Calculated properties

formula & symmetry & case & functional & remark & result & measured \\
\hline
tetragonal Nb4CN2 & I4/mmm, no. 139 & - & DFT (LDA) & doubtful: it includes the strain energy of another functional's geometry & formation enthalpy -1.25 eV per atom & - \\
Ge2O3H2 & R-3 & +2.25% shear strain between [11-20] and [1-100] & HSE06@PBE & - & calculated bandgap 6.04 eV & - \\
NdOCl & P4/nmm & +1.5% uniaxial strain along [100], other dimensions held & PET-OMat-S (machine-learned potential) & - & E(ε) − E(0) 1.701 meV per atom; axial stress under uniaxial loading (tensile positive) 1.885 GPa & - \\
hexagonal niobium chromium aluminum carbide (NbCrAlC) & P-6m2, no. 187 & under biaxial strain of +0.8% in the (11-20) plane & DFT-PBEsol & - & near-Fermi-level density of states (DOS, window half-width ≈ 0.2 eV) 0.669 states/eV per atom; E(ε) − E(0) 1.841 meV per atom; ⟨σ_∥⟩ (tension positive) 3.094 GPa & - \\
Li2Cr3TeO8 & R-3m & - & DFT-PBEsol & - & length of lattice vector a 5.872 Å; unit cell dimension c 15.16 Å; density 4.683 g cm⁻³; mean distance to the closest neighbouring atom 1.991 Å; shortest center-to-vertex distance in the O coordination polyhedron 1.980 Å; longest center-to-vertex distance in the O coordination polyhedron 2.104 Å & - \\
PbSi3Ge4 & P3m1 & - & SevenNet-0 (machine-learned potential) & without LO-TO splitting & top zone-centre optical mode 362 cm⁻¹ & - \\
tetragonal lutetium tantalate (LuTaO4) & P-4m2, no. 115 & - & SevenNet-0 (machine-learned potential) & - & volume 11.2 Å³ per atom & LuTaO4 (P2/c): volume = 11.92 Å³/atom (diffraction) \\
trigonal magnesium cadmium zinc sulfide (MgCd2ZnS4) & P3m1, no. 156 & - & DFT (LDA) & doubtful: it includes the strain energy of another functional's geometry & formation enthalpy -0.90 eV per atom & - \\
orthorhombic hafnium silicate (HfSiO4) & Cmmm, no. 65 & -0.75% strain applied along the [001] axis & r²SCAN+rVV10 & - & calculated minimum direct energy gap 2.357 eV & - \\
rhombohedral mercury zinc telluride (HgZnTe2) & R3m, no. 160 & - & Stillinger-Weber (force field) & - & volume 30.9 Å³ per atom & - \\
orthorhombic Li2PNO2 & Cmc21, no. 36 & - & DFT (r2SCAN) & doubtful & m_h* (harmonic average over directions) 4.920 m0 & - \\
NaBBr4 & Cmcm & - & PET-OMAD-S+D3(BJ) (machine-learned potential) & - & formation enthalpy -1.06 eV per atom & - \\
trigonal cadmium mercury selenide (CdHgSe2) & P3m1, no. 156 & +1.5% strain applied along the [1-100] axis & Stillinger-Weber (force field) & - & E(ε) − E(0) 1.280 meV per atom; axial stress under uniaxial loading (tensile positive) 0.983 GPa & - \\
Li2SrNb2O7 & I4/mmm & +2% biaxial strain in the (001) plane, other dimensions held & PET-OMat-S (machine-learned potential) & - & E(ε) − E(0) 11.30 meV per atom; ⟨σ_∥⟩ (tension positive) 6.978 GPa & - \\
tetragonal B2PN & P-4m2, no. 115 & - & DFT (LDA) & - & volume 8.5 Å³ per atom & - \\
monoclinic GeSn5N8 & Pm, no. 6 & - & MACE-MPA-0 (machine-learned potential) & - & volume 16.3 Å³ per atom & - \\
cubic Y2O3 & Ia-3 & -1% biaxial strain in the (001) plane & HSE06@PBE & - & calculated minimum direct energy gap 5.841 eV & unstrained Y2O3 (cubic, Ia-3): band gap = 5.6 eV \\
trigonal copper gallium scandium oxide (Cu2GaScO4) & P-3m1, no. 164 & - & DFT-PBEsol & - & effective mass of electrons 0.46 m0 & - \\
rhombohedral bismuth sulfide (Bi2S3) & R-3m, no. 166 & under biaxial strain of +1.5% in the (0001) plane & optB88-vdW & - & calculated minimum direct energy gap 0.420 eV & Bi2S3 (Pnma): smallest direct gap = 1.7 eV (electrodeposited film) \\
hexagonal Be2LuN2Cl & P-6m2, no. 187 & - & DFT-PBE & - & volume 11.5 Å³ per atom & - \\
orthorhombic CuGaSSe & Aem2, no. 39 & - & PET-OMAD-S (machine-learned potential) & - & formation enthalpy -0.50 eV per atom & - \\
tetragonal WSeO6 & P4mm, no. 99 & - & DFT (LDA) & doubtful & near-Fermi-level density of states (DOS, window half-width ≈ 0.2 eV) 0.051 states/eV per atom & - \\
rhombohedral zinc silicon nitride (ZnSiN2) & R3m, no. 160 & under biaxial strain of -2.4% in the (0001) plane & DFT (r2SCAN) & - & E(ε) − E(0) 17.48 meV per atom; ⟨σ_∥⟩ (tension positive) -11.20 GPa & - \\
tetragonal neodymium iron oxide (Nd2FeO4) & I4/mmm, no. 139 & - & DFT-PBE & - & volume 13.0 Å³ per atom & - \\